Computed values

crystal	symmetry	system	functional	remark	result	observed
InGaNAs	R3m	-	GGA-PBE	-	ΔE$_f$ 0.21 eV atom⁻¹	-
BaCaMgTeO$_6$	F$\bar{4}$3m	-	SevenNet-0 (machine-learned potential)	-	lowest optical phonon frequency at Γ (imaginary shown as negative) -152.6 cm^-1	-
ZrTiSi$_2$	Pmc2$_1$	-	PET-OMat-S (machine-learned potential)	-	ΔE$_f$ -0.82 eV atom⁻¹	-
Rb$_2$CdSnIBr$_5$	Pmmm	-	GGA-PBEsol	-	D(E) averaged from about 0.2 eV below to about 0.2 eV above E$_F$ 0.036 states/eV per atom	-
Na$_4$CuPdF$_8$	P$\bar{1}$	ε$_{biax}$ = +0.8% in the (100) plane	GGA-PBEsol	-	maximum site-projected spin moment 0.696 Bohr magnetons; strain-induced change in total energy 0.332 meV atom⁻¹; half-trace of the in-plane stress tensor (compression negative) 0.488 GPa	-
WNb$_4$C$_5$	R$\bar{3}$m	-	r²SCAN+rVV10	-	cell volume per atom 11.2 Å³ per atom	-
Cs$_4$SnWCl$_{12}$	P4/mmm	-	PET-MAD-S 1.6 (machine-learned potential)	-	ΔE$_f$ -1.71 eV atom⁻¹	-
RbBiZr$_2$O$_6$	P4/mmm	-	MACE-MPA-0+D3(BJ) (machine-learned potential)	-	cell volume per atom 14.5 Å³ per atom	-
BaO$_2$	Pnma	at 1.5 gigapascals	r²SCAN	-	cell volume per atom 16.3 Å³ per atom	BaO2 (I4/mmm) at ambient pressure: volume 16.33 Å³/atom (diffraction)
GaAlN$_2$	P3m1	+2% equibiaxial strain in (11$\bar{2}$0), other strain components zero	HSE06@PBE	-	computed bandgap 3.78 eV	-
InGaSSe	-	two-dimensional structure	SCAN	-	ionisation energy 6.16 eV	-
SiGe$_5$	I$\bar{4}$m2	at 4.5 gigapascals	rev-vdW-DF2	-	computed bandgap 0.43 eV	-
K$_2$Zn$_3$P$_2$Br$_2$	Ima2	-	GGA-PBE	-	cell volume per atom 28.3 Å³ per atom	-
AlB$_2$	P6/mmm	using the MgB$_2$ cell parameters	r²SCAN	-	D(E) averaged from about 0.2 eV below to about 0.2 eV above E$_F$ 0.135 states/eV per atom	-
Fe2IrNi5	I4/mmm	-	GGA-PBE	-	near-E$_F$ spin polarization -38.04 %; maximum site-projected spin moment 2.949 Bohr magnetons	-
TiMo$_2$Si$_6$	C222	-	PW91	-	cell volume per atom 13.8 Å³ per atom	-
In$_2$GaAs$_3$	Imm2	-	PET-MAD-S 1.6 (machine-learned potential)	-	lowest optical phonon frequency at Γ (imaginary shown as negative) 57.94 cm^-1	-
Ba$_2$PbO$_4$	Pbam	-	GGA-PBEsol	-	hole effective mass m$_h$* harmonically averaged over directions 1.649 m₀	-
BeBr2	Ibam	-	r²SCAN+D4	-	cell volume per atom 26.8 Å³ per atom	volume 26.77 Å³/atom (diffraction)
GaAlNSb	Pmm2	-	PW91	-	D(E) averaged from about 0.2 eV below to about 0.2 eV above E$_F$ 0.311 states/eV per atom; average v$_F$ 7.319 10⁵ m/s	-
ZnGa2S4	P-42m	-	PBE+D3(BJ)	-	ΔE$_f$ -0.82 eV atom⁻¹	-
TiVMoN$_3$	P3m1	-	GGA-PBEsol	-	D(E) averaged from about 0.2 eV below to about 0.2 eV above E$_F$ 0.525 states/eV per atom	-
Li$_2$Cu$_2$NCl	Immm	ε$_{biax}$ = +0.5% in the (010) plane	r²SCAN	-	hole effective mass m$_h$* harmonically averaged over directions 1.509 m₀; strain-induced change in total energy 0.154 meV atom⁻¹; half-trace of the in-plane stress tensor (compression negative) 0.301 GPa	-
HfTi$_2$VSe$_8$	Pmmm	-	r²SCAN	-	D(E) averaged from about 0.4 eV below to about 0.4 eV above E$_F$ 0.342 states/eV per atom; near-E$_F$ spin polarization 56.82 %; maximum site-projected spin moment 1.586 Bohr magnetons	-
TaN	I4$_1$md	-	optB88-vdW	-	computed bandgap 0.62 eV	TaN (ε, hexagonal, P-62m): band gap 0 eV (a metal, no gap)
Al$_2$Sc$_3$N$_5$	C2/m	-	MACE-MPA-0 (machine-learned potential)	-	arithmetic mean of the Voigt and Reuss shear moduli 145.8 GPa; Hill Young's modulus E$_H$ 358.2 GPa	-
YLuAl2O6	No. 121	-	r²SCAN	-	average electron effective mass 0.67 m₀	-
Li8SnO6	R-3	at 9 GPa	GGA-PBEsol	-	unit cell dimension a 5.316 angstrom; unit-cell edge length c 14.89 angstrom; density ρ 3.693 g/cm^3; nearest-neighbor distance averaged over all atoms 1.869 angstrom; ⟨d$_{NN}$⟩ (Sn site, 6-fold coordination) 2.069 angstrom	Li8SnO6 (R-3) at ambient pressure: a = 5.46, c = 15.28 Å (X-ray diffraction)
HfZr$_2$MoN$_4$	Pmm2	-	GGA-PBEsol	-	ΔE$_f$ -1.57 eV atom⁻¹	-
CdSnSeTe	R3m	-	GGA-PBE	doubtful	D(E) averaged from about 0.2 eV below to about 0.2 eV above E$_F$ 0.146 states/eV per atom	-
TiZrGe	Cmcm	-	r²SCAN+SOC	-	DOS at the Fermi level 1.151 states/eV per atom	-
TaMoN	P3m1	-	PET-OMAD-S (machine-learned potential)	-	ΔE$_f$ -0.65 eV atom⁻¹	-